Ir3 Mg1 (Imm2)
functional: DFT-r2SCAN
volume per atom: 14.4 Å3/atom

As1 Sc5 Se4 (Immm)
functional: r2SCAN+rVV10
volume per atom: 20.2 Å3/atom

CuC2O2N4H (P2_12_12_1)
functional: r2SCAN+rVV10
volume per atom: 11.5 Å3/atom
experimental value: volume = 12.08 Å³/atom (296 K, diffraction)

Ba1 Mn2 Nd2 O7 (I4/mmm)
functional: DFT-r2SCAN
volume per atom: 13.0 Å3/atom